{"formula": "HgPb2S5Sn2", "sg": "Cm", "case": "biaxial ε∥ = +1%, (001) plane", "xc": "r2SCAN", "hole mass (harmonic mean over directions) [m_e]": 0.352, "energy relative to the unstrained cell [meV/atom]": 0.808, "mean in-plane stress, positive in tension [GPa]": 0.542}
{"formula": "Al5As5InSb", "sg": "Cm", "xc": "GW (G0W0 from HSE06)", "calculated smallest direct gap [eV]": 2.028}
{"formula": "Se2S", "sg": "C2", "xc": "GLLB-SC", "mean electron mass [m_e]": 0.36}
{"formula": "GeO6TaY", "sg": "P312", "case": "biaxial ε∥ = -2%, (0001) plane", "xc": "PBEsol", "remark": "doubtful", "hole mass (harmonic mean over directions) [m_e]": 2.084}
{"formula": "Ga", "sg": "Pm-3n", "xc": "r2SCAN", "volume [Å³/atom]": 18.3, "experiment": "Ga (Cmcm): volume 18.63 Å³/atom (220 K, diffraction)"}
{"formula": "Ag4Ca2Cd3Mg", "sg": "P-4m2", "xc": "r2SCAN", "density of states within about 0.2 eV of the Fermi level [states/eV per atom]": 0.407}
{"formula": "SnU", "sg": "R-3m", "case": "uniaxial strain ε = +0.8% along [0001]", "xc": "PBEsol", "lowest optical phonon at the zone centre (negative if imaginary) [cm⁻¹]": 58.69}
{"formula": "GeSe2Te3Y6", "sg": "C2/m", "xc": "HSE06", "energy of formation [eV/atom]": -1.70}
{"formula": "AsB4PSb2", "sg": "Amm2", "xc": "HSE06", "calculated smallest direct gap [eV]": 1.336}
{"formula": "Mg2Hg2S3Te", "sg": "R3m", "xc": "PBEsol", "energy of formation [eV/atom]": -0.61}
{"formula": "MgSTe3Zn3", "sg": "Amm2", "case": "uniaxial strain ε = +2% along [100]", "xc": "evGW0@r2SCAN", "calculated band gap [eV]": 1.78}
{"formula": "GaCu2Ag", "sg": "P4/mmm", "case": "on the lattice of AuCu2Ag", "xc": "HSE12s", "density of states within about 0.2 eV of the Fermi level [states/eV per atom]": 0.239, "mean Fermi velocity [10⁵ m/s]": 13.12, "shear modulus (Hill average) [GPa]": 20.75, "Young's modulus (Hill average) [GPa]": 57.18, "elastic constant C11 [GPa]": 107.4, "elastic constant C12 [GPa]": 50.51}
{"formula": "GdInS2", "sg": "R-3m", "xc": "PBEsol+SOC", "largest spin moment on one atom [μB]": 6.729, "largest orbital moment on one atom, in size [μB]": 0.039}
{"formula": "NbWTe4", "case": "sheet", "xc": "PBEsol", "work function [eV]": 5.00}
{"formula": "MnPt3", "sg": "P63/mmc", "xc": "PBEsol", "spin polarisation near the Fermi level [%]": 18.99, "shear modulus (Hill average) [GPa]": 83.45, "Young's modulus (Hill average) [GPa]": 223.8, "elastic constant C11 [GPa]": 380.6, "elastic constant C12 [GPa]": 167.5, "elastic constant C13 [GPa]": 160.6}
{"formula": "Cl6KNa2Y", "sg": "R3", "xc": "PBEsol", "shear modulus (Hill average) [GPa]": 7.14, "Young's modulus (Hill average) [GPa]": 19.08, "elastic constant C11 [GPa]": 29.48, "elastic constant C12 [GPa]": 17.02, "elastic constant C13 [GPa]": 14.22}